Calculated properties

With r²SCAN+D3(BJ), we obtain for GeF₄ (C2/c) a calculated E_gap of 6.29 eV.
With HSE06, we obtain for BaCaNH (P6₃mc) (+2.4% uniaxial strain along [0001], other dimensions held) an average nearest-neighbor distance ⟨d_NN⟩ of 2.445 Å and a smallest first-neighbour distance of barium of 2.488 Å.
Calculations on RbInI₄O₁₂ (C2) with SOGGA yield a calculated lowest direct bandgap of 3.278 eV.
Calculations on SrPdSn₂ (Cmcm) with r²SCAN+SOC yield a N(E) within ~0.2 eV of E_F of 0.403 states/eV per atom.
Calculations on LaCeMn₂Al₆ (Fm3̄m) with MACE-MPA-0 (machine-learned potential) yield a frequency of the lowest Γ-point optical mode (negative values denote imaginary frequencies) of 59.11 cm-1.
Calculations on Cd2BiPS6 (Cmc21) with SevenNet-0+D3(BJ) (machine-learned potential) (remark: without LO-TO splitting) yield a highest Γ-point phonon frequency of 523 cm-1.
With PBEsol, we obtain for Pd5AuBi4 (Immm) a cell volume per atom of 20.7 Å³ per atom.
Calculations on HfCu₂ (I4/mmm) (on the lattice of HfAu2) with rVV10 yield a N(E) within ~0.2 eV of E_F of 0.604 states/eV per atom and an avg. Fermi velocity v_F of 2.693 10⁵ m/s.
With HSE06, we obtain for BaPbIrGe₂ (I4mm) a C33 of 144.1 GPa, a C44 of 32.64 GPa, an isotropic Poisson ratio (VRH) of 0.285, a longitudinal sound velocity v_l (polycrystalline) of 3.823 km/s, a v_t (polycrystal) of 2.094 km/s and a Debye temperature from elastic constants of 242.5 K.
With DD-PBE0, we obtain for SeO₃ (Cmcm) (at 4 GPa) a calculated lowest direct bandgap of 5.460 eV.
Calculations on P (Pa-3) with HSE12 yield a calculated E_gap of 2.69 eV. Experiment gives P (black phosphorus (orthorhombic), Cmce) a band gap of 0.33 eV (4.4 K, scanning tunneling spectroscopy).
Calculations on FeCo₆Pd (Pmm2) with optB88-vdW yield a N(E) within ~0.2 eV of E_F of 0.949 states/eV per atom, a spin polarization near the Fermi level of -66.98 % and a highest spin moment of any atom of 2.569 μB.
With GFN1-xTB (tight binding), we obtain for Nb₃S₂ (I4/mmm) (remark: doubtful: it relaxed to a cell whose proportions differ from the given one's by over 8%) a bulk modulus B of 78 GPa.
Calculations on RhCo₃Al₄ (P4/mmm) with MACE-MPA-0 (machine-learned potential) yield a bulk modulus B of 192 GPa.
With SevenNet-l3i5 (machine-learned potential), we obtain for Ba3CaS4 (P4/mmm) a cell volume per atom of 31.5 Å³ per atom.
With r2SCAN, we obtain for Rb₂Pt₄SeS₅ (Cm) an electron effective mass m* of 0.47 m₀.
Calculations on Ga₂AlPAs₂ (Imm2) (-3% biaxial strain in the (010) plane, other dimensions held) with PBEsol (remark: doubtful) yield an ε(0) of 12.7.
Calculations on Ba₂SrP₂O₈ (R3̄m) with HSE06 yield an electron effective mass m* of 0.88 m₀.
With PBEsol, we obtain for YZnSn₂ (P4/nmm) (+3.6% uniaxial strain along [100]) a cell volume per atom of 22.7 Å³ per atom.
With r2SCAN, we obtain for Y₅AgSe₈ (I4̄) (+1.12% shear strain between [001] and [100]) a median optical transition energy E_med of 4.667 eV, an E_strained − E_unstrained of 0.247 meV/atom and a shear stress of 0.290 GPa.
With LDA, we obtain for Sc₃IrZn₂ (I4/mmm) (I4/mmm order with 67% unlike pairs) (remark: doubtful: it includes the strain energy of another functional's geometry) a formation energy of -0.60 eV per atom.
With HSE06+BSE, we obtain for C₄H₁₀Te (P1) a lowest direct exciton binding energy of 1.018 eV.
With WC, we obtain for CsKH₂Br₄ (I422) a calculated lowest direct bandgap of 4.387 eV.
With r2SCAN, we obtain for Pt3In2 (P63/mmc) (+3.6% shear strain between [0001] and [11-20]) a N(E) within ~0.4 eV of E_F of 0.211 states/eV per atom, an E_strained − E_unstrained of 3.287 meV/atom and a shear stress of 1.545 GPa.